{"formula": "Rb2AgF5", "sg": "P4/mmm", "case": "-1% uniaxial strain parallel to [100]", "xc": "HSE06", "remark": "doubtful", "calculated smallest direct gap [eV]": 0.450}
{"formula": "Nb2Pd", "sg": "Fmmm", "xc": "PBEsol", "density of states within about 0.2 eV of the Fermi level [states/eV per atom]": 0.703, "mean Fermi velocity [10⁵ m/s]": 4.972, "shear modulus (Hill average) [GPa]": 68.52, "Young's modulus (Hill average) [GPa]": 184.7, "Poisson's ratio (Hill average)": 0.348, "longitudinal speed of sound in a polycrystal [km/s]": 5.452}
{"formula": "Sc4As3S", "sg": "Cmmm", "xc": "SevenNet-l3i5 (machine-learned potential)", "lowest optical phonon at the zone centre (negative if imaginary) [cm⁻¹]": 87.64}
{"formula": "ZrSi3S8", "sg": "P2/m", "xc": "r2SCAN+rVV10", "remark": "doubtful: it includes the strain energy of another functional's geometry", "energy relative to the P-3m1 order [meV/atom]": -22.34}
{"formula": "Cd3BeS2Te2", "sg": "Pm", "case": "-0.75% biaxial strain in the (001) plane", "xc": "PBEsol", "electron effective mass [m_e]": 0.12}
{"formula": "Au2In2Sb", "sg": "P3m1", "case": "at 2 GPa", "xc": "revTPSS", "density of states within about 0.2 eV of the Fermi level [states/eV per atom]": 0.393}
{"formula": "La4IrRh3Au2", "sg": "Cm", "case": "+2.25% uniaxial strain parallel to [100]", "xc": "vdW-DF-cx", "calculated band gap [eV]": 0.00}
{"formula": "SrCrF6", "sg": "R-3m", "xc": "PBEsol+SOC", "largest spin moment on one atom [μB]": 1.902, "largest orbital moment on one atom, in size [μB]": 0.145}
{"formula": "GaB3N4", "sg": "Imm2", "case": "at 2 GPa", "xc": "LDA", "electron effective mass [m_e]": 0.47}
{"formula": "Sn8S5SeTe2", "sg": "P2/m", "xc": "r2SCAN", "mean distance from the Sn site to its 6 nearest neighbours [Å]": 2.992}
{"formula": "orthorhombic GeSe", "case": "(001) in-plane biaxial strain of -1.5%", "xc": "r2SCAN+rVV10", "lattice constant a [Å]": 10.84, "lattice constant b [Å]": 3.748, "lattice constant c [Å]": 4.619, "density [g/cm³]": 5.365, "mean distance to the nearest neighbour [Å]": 2.549, "shortest distance from Se to its first shell of neighbours [Å]": 2.549, "lab value": "GeSe (Pnma): a = 10.79, b = 3.82, c = 4.38 Å (diffraction, on the paper's own axes); unstrained GeSe (Pnma): density = 5.6 g/cm³"}
{"formula": "Cu4P3S4", "sg": "P-1", "xc": "LAK", "remark": "doubtful: it includes the strain energy of another functional's geometry", "formation energy [eV/atom]": -0.33}
{"formula": "Hf5Fe4Au", "sg": "P4/mmm", "xc": "PBEsol", "formation energy [eV/atom]": -0.37}
{"formula": "SrGaSiH", "sg": "P3m1", "case": "under biaxial strain of +2.4% in the (10-10) plane, other dimensions fixed", "xc": "PBEsol+D3", "remark": "doubtful: the gap is so narrow that the bands may be crossed or inverted", "calculated smallest direct gap [eV]": 0.880}
{"formula": "TiMnIrGe", "sg": "F-43m", "xc": "MS2", "electron effective mass [m_e]": 0.55}
{"formula": "Sr3Y2MoO9", "sg": "P-3m1", "xc": "r2SCAN", "volume [Å³/atom]": 14.9}
{"formula": "Cd3MgZn2Se5Te", "sg": "Cm", "case": "under +0.75% shear between [100] and [010]", "xc": "HSE06", "calculated band gap [eV]": 1.86}
{"formula": "Pt3Ir2CuAl6", "sg": "Cmmm", "case": "in the unit cell of Pt3Ni2CuAl6", "xc": "PBEsol", "density of states within about 0.4 eV of the Fermi level [states/eV per atom]": 0.304}
{"formula": "HfZnBi", "sg": "I4/mmm", "xc": "PET-MAD-S 1.6 (machine-learned potential)", "volume [Å³/atom]": 22.3}
{"formula": "As4S3Te3", "sg": "Cm", "xc": "rev-vdW-DF2", "mean distance from the As site to its 6 nearest neighbours [Å]": 2.809}
{"formula": "SrBi2TiO6", "sg": "R3", "xc": "r2SCAN", "hole mass (harmonic mean over directions) [m_e]": 2.858}
{"formula": "Ir4Mg3Si", "sg": "I4/mmm", "xc": "PET-MAD-S 1.6 (machine-learned potential)", "shear modulus (Hill average) [GPa]": 103.2, "Young's modulus (Hill average) [GPa]": 258.7, "elastic constant C11 [GPa]": 327.7, "elastic constant C12 [GPa]": 110.3, "elastic constant C13 [GPa]": 106.2, "elastic constant C33 [GPa]": 275.9}
{"formula": "tetragonal BiFeO3", "xc": "r2SCAN+rVV10", "formation energy [eV/atom]": -1.55}
{"formula": "CoPd2IrGe8", "sg": "C2", "xc": "r2SCAN", "mean distance from the Ir site to its 9 nearest neighbours [Å]": 2.622}